First-principles data

Formula, Space group, System, Functional, Remark, Result, measured
vanadium tungsten nitride VW₃N₄, Pmm2, "neutral C interstitial (Cᵢ), 32-atom supercell, referenced to the pure elements", r2SCAN+SOC, -, formation energy 3.7 eV, -
barium calcium arsenide BaCaAs₂, P-6m2, "(11-20) slab, slab thickness = 11.8 Å", PBEsol, -, work function 2.8 eV, -
Ta4SeS11, Pm, -, OFR2, doubtful: it includes the strain energy of another functional's geometry, energy of mixing from TaSe3 and TaS3 in the P21/m structure -10.68 meV/atom, -
lanthanum ruthenium nickel silicide La₂RuNi₃Si₄, P-4m2, "Fe incorporated on the Ru sublattice (Fe(Ru)), 1 out of 4", r²SCAN, -, density of states within about 0.4 eV of the Fermi level 0.480 states/eV per atom, -
titanium tin antimonide TiSnSb, Fddd, -, r²SCAN, -, lattice constant a 5.481 Å; lattice constant b 9.800 Å; lattice constant c 19.49 Å; density 7.316 g/cm³; mean distance to the nearest neighbour 2.867 Å; shortest distance between two atoms 2.808 Å, "a = 5.489, b = 9.845, c = 19.151 Å (diffraction, on the paper's own axes)"
ytterbium iron germanide YbFe₂Ge₂, I4/mmm, "(1 0 0) slab, slab thickness = 3.9 Å", PBEsol+SOC, 4f moments left out, "density of states within about 0.2 eV of the Fermi level 0.836 states/eV per atom; largest spin moment on one atom 1.888 μB; largest orbital moment on one atom, in size 0.064 μB", -
inverse Heusler Fe₂CoGe, -, "Zr incorporated on the Co sublattice (Zr(Co)), 1 out of 8", LDA, doubtful: it includes the strain energy of another functional's geometry, substitution energy 1.2 eV, -
Zr2VSe6, -, "neutral V-on-Zr antisite in a sheet, 36-atom cell", r²SCAN, -, density of states within about 0.4 eV of the Fermi level 0.373 states/eV per atom; spin polarisation near the Fermi level 73.37 %; net spin moment of the cell 5.447 μB; largest spin moment on one atom 1.488 μB, -
BaRhTeO₆, -, "(11-20)-oriented slab, about 8 Å thick, orientation given in the ordered crystal's axes, with selenium in place of the outermost oxygen", HISS, doubtful: this k-mesh is coarse for a metal, work function 5.8 eV, -
InAl4P2As3, Cm, "neutral As vacancy (site 3 of 3), 30-atom cell", TASK, doubtful, calculated widest gap near the Fermi level 1.098 eV, -
In₆NP₄As, R3, "neutral vacant In site (Va(In)) (site 4 of 4), 24-atom supercell, referenced to the pure elements", SevenNet-0+D3(BJ) (machine-learned potential), -, formation energy 2.2 eV, -
lithium niobium iron oxide Li₄NbFe₃O₁₂, P2, "Co incorporated on the Fe sublattice (Co(Fe)) (site 2 of 3), 1 out of 6", HSEsol, not the ground state; doubtful, calculated widest gap near the Fermi level 1.054 eV, -